Simulation summary

Ca2IrGaO6 (C2/m) by r2SCAN+rVV10 => density of states within about 0.2 eV of the Fermi energy 0.375 states/eV per atom, spin polarisation near the Fermi level -98.36 %, maximum site-projected spin moment 1.113 Bohr magnetons
Hf3V3GeSi2 (P-62m) by r2SCAN+SOC => total magnetic moment per atom 0.51 μ_B/atom
L12 Fe3Pt (Pm-3m), spins 120° order by PBEsol => total magnetic moment per atom 0.00 μ_B/atom; vs experiment: Fe3Pt (Cu3Au type, Pm-3m): saturation moment per atom = 2.24 μB (0 K, ordered state)
Ba2SrS3 (P-3m1) by PBEsol => elastic tensor component C13 35.12 GPa, elastic tensor component C33 76.83 GPa, elastic tensor component C44 37.44 GPa, VRH Poisson's ratio 0.257, longitudinal acoustic velocity (polycrystalline average) 4.508 km/s, transverse sound velocity v_t of the polycrystalline aggregate 2.579 km/s
M'-LuTaO4 (P2/c) by r2SCAN => shortest center-to-vertex distance in the Lu coordination polyhedron 2.246 Å, maximum distance from Lu to its first-shell neighbors 2.529 Å
CdHgZnS3 (P3m1) by MACE-MPA-0 (machine-learned potential) => ΔE_f -0.50 eV/atom
ordered CaSi0.25Ge0.75 (Cm) by BEEF-vdW (remark: doubtful: it includes the strain energy of another functional's geometry) => ΔE_f -0.60 eV/atom
NbW (Amm2) by optB88-vdW => calculated bandgap energy 0.00 eV
Ag3AsO3 (R3c) by HSE06@PBE => calculated minimum vertical band gap 3.120 eV
NiPd2Fe (P4/mmm) by PBEsol+DMFT => largest local d moment surviving at long times in the paramagnet 2.885 Bohr magnetons, maximum equal-time d-shell moment 3.013 Bohr magnetons
2H-TaS2 (P63/mmc) by LDA => volume 18.2 Å³ per atom; vs experiment: volume = 19.18 Å³/atom (diffraction)
A-type plutonium sesquioxide, ε_[11-20] = +3.6%, uniaxial by PBEsol => volume 14.1 Å³ per atom; vs experiment: unstrained Pu2O3 (P-3m1): volume = 15.10 Å³/atom (diffraction)
HfTiAg10 (I4/mmm), +0.5% uniaxial strain along [001] by HSE06 => density of states within about 0.4 eV of the Fermi energy 0.471 states/eV per atom, E_strain 0.116 meV per atom, tension-positive uniaxial stress 0.284 GPa
BaSF (C2/m) by LDA => volume 21.3 Å³ per atom; vs experiment: volume = 22.68 Å³/atom (293 K, diffraction)
Mo4S2Te3Se3 (Pm) by r2SCAN+rVV10 => incompressibility 48 GPa
PdSiTe (Pca21), +2% biaxial strain parallel to (100) by r2SCAN => lattice parameter a 6.139 Å, b lattice parameter 6.449 Å, lattice constant c 6.309 Å, D_calc 6.971 g/cm^3, average nearest-neighbor distance 2.503 Å, shortest center-to-vertex distance in the Te coordination polyhedron 2.621 Å
SbNSe (P21/c) by HSE06+D3(BJ) => calculated minimum vertical band gap 1.700 eV
GdCdGa (P63/mmc) by PBEsol => D_calc 8.557 g/cm^3, average nearest-neighbor distance 2.856 Å, lattice parameter a 4.640 Å, lattice constant c 7.064 Å, mean bond length between the Cd site and its 3 nearest neighbours 2.679 Å
WO3 (Pm-3m), at 20 GPa by HSE06 (remark: doubtful) => hole conductivity effective mass (directional harmonic mean) 1.497 m0
TaRu2 (P6422), at a pressure of 2 GPa by PBEsol => volume 14.9 Å³ per atom
FeCo3Pd (P-1), ordered P-1 structure with 62% unlike-atom pairs by HSE12 => total magnetic moment per atom 1.88 μ_B/atom
LaPtGa2 (Cmmm), -1.5% biaxial strain parallel to (010) by r2SCAN => maximum distance from Pt to its first-shell neighbors 2.934 Å, out-of-plane strain ε_⊥ for the (010) orientation 0.856 %
CeAg3As2 (P-3m1) by PBEsol => volume 19.5 Å³ per atom
Sr2MgNbO6 (C2/m), -1.5% biaxial strain in the (001) plane by PET-OMat-S (machine-learned potential) => volume 13.1 Å³ per atom
ZrSi2-type hafnium digermanide, ε_[100] = +3%, uniaxial by r2SCAN => maximum distance from Hf to its first-shell neighbors 3.145 Å, average lateral strain -0.839 %
InScAl2N4 (P3m1) by MACE-MPA-0 (machine-learned potential) (remark: without LO-TO splitting) => top zone-centre optical mode 743 cm^-1
FeNiSi (P63/mmc) by LDA => density of states within about 0.2 eV of the Fermi energy 1.086 states/eV per atom, spin polarisation near the Fermi level -47.54 %, maximum site-projected spin moment 1.265 Bohr magnetons
HfZrTiNi4As3P (Pm), +2% biaxial strain parallel to (001) by PBEsol => E_strain 9.064 meV per atom, half-trace of the in-plane stress tensor (compression negative) 4.966 GPa
LiNi2IO6 (R3) by PET-OMat-S (machine-learned potential) => volume 10.9 Å³ per atom
Hg7O3Cl2 (Pbcm), -2% biaxial strain in the (001) plane by HSE06 => volume 23.6 Å³ per atom; vs experiment: unstrained Hg7O3Cl2 (Pbcm): volume = 22.09 Å³/atom (diffraction)
AuSbS2 (Pnma), at a pressure of 3 GPa by PBEsol => lowest photon energy hν with α ≥ 10 μm⁻¹ 1.348 eV, spectral reflectance at 589 nm 50.21 %, refractive index at a wavelength of 589 nm 4.311, absorption index k at 589 nm 2.536, refractive index at a wavelength of 193 nm 1.848, absorption index k at 193 nm 2.031
Hf3TiFe8 (R3m), -1.5% biaxial strain in the (10-10) plane by r2SCAN (remark: doubtful) => total magnetic moment per atom 1.19 μ_B/atom